Computed values

zinc-blende AlAs in F-43m, +1% biaxial strain in the (001) plane / DFT-PBE (remark: without LO-TO splitting) / highest zone-center phonon frequency 342 cm-1; vs expt.: unstrained AlAs (zinc blende, F-43m): highest zone-centre phonon 363 cm⁻¹ (Raman)
cubic manganese selenide (MnSe) in Fm-3m / SevenNet-0 (machine-learned potential) (remark: without LO-TO splitting) / highest zone-center phonon frequency 135 cm-1
orthorhombic In-Ga compound In$_{3}$Ga in Cmmm, at a pressure of 4 GPa / DFT-r2SCAN (remark: without LO-TO splitting) / highest zone-center phonon frequency 144 cm-1
monoclinic As$_{2}$Sb$_{2}$SeTe$_{5}$ in Cm / PET-OMAD-S (machine-learned potential) (remark: without LO-TO splitting) / highest zone-center phonon frequency 179 cm-1
P4SeS5 in Cm / PBE+D3(BJ) (remark: without LO-TO splitting) / highest zone-center phonon frequency 443 cm-1
rock salt InN in Fm-3m / DFT-PBE (remark: without LO-TO splitting) / highest zone-center phonon frequency 248 cm-1; vs expt.: InN (F-43m): highest zone-centre phonon 457 cm⁻¹ (film, Raman scattering)
hexagonal GaBNAs in P-6m2, +2% strain along the [11-20] axis, no transverse cell relaxation / PBE+D3(BJ) (remark: without LO-TO splitting) / highest zone-center phonon frequency 885 cm-1
monoclinic Au-Cu-Sn compound Au$_{2}$CuSn in P2$_{1}$/m / PET-MAD-S 1.6 (machine-learned potential) (remark: without LO-TO splitting) / highest zone-center phonon frequency 175 cm-1
trigonal magnesium zinc oxide (MgZnO$_{2}$) in P3m1, +1.5% biaxial strain in (0001), no Poisson relaxation / DFT-PBE (remark: without LO-TO splitting) / highest zone-center phonon frequency 497 cm-1
InAg7O4 in P2/m / SevenNet-l3i5 (machine-learned potential) (remark: without LO-TO splitting) / highest zone-center phonon frequency 493 cm-1
hexagonal CoSb$_{6}$Te$_{2}$ in P-62m / DFT-r2SCAN (remark: without LO-TO splitting) / highest zone-center phonon frequency 138 cm-1
tetragonal zinc lanthanum oxide (ZnLa$_{2}$O$_{4}$) in I4/mmm / MACE-MPA-0+D3(BJ) (machine-learned potential) (remark: without LO-TO splitting) / highest zone-center phonon frequency 645 cm-1
rhombohedral BiAlO$_{3}$ in R3c / DFT-r2SCAN (remark: without LO-TO splitting) / highest zone-center phonon frequency 742 cm-1
cesium thallium iodide (CsTlI3) in Pm-3m / SevenNet-0 (machine-learned potential) (remark: without LO-TO splitting) / highest zone-center phonon frequency 88 cm-1
CdBeSeTe in Pmm2 / PET-OMat-S (machine-learned potential) (remark: without LO-TO splitting) / highest zone-center phonon frequency 453 cm-1
tetragonal Pt-Zn-Ag compound Pt$_{2}$ZnAg in P4/mmm, (001) in-plane biaxial strain of -1% / DFT-PBEsol (remark: without LO-TO splitting) / highest zone-center phonon frequency 211 cm-1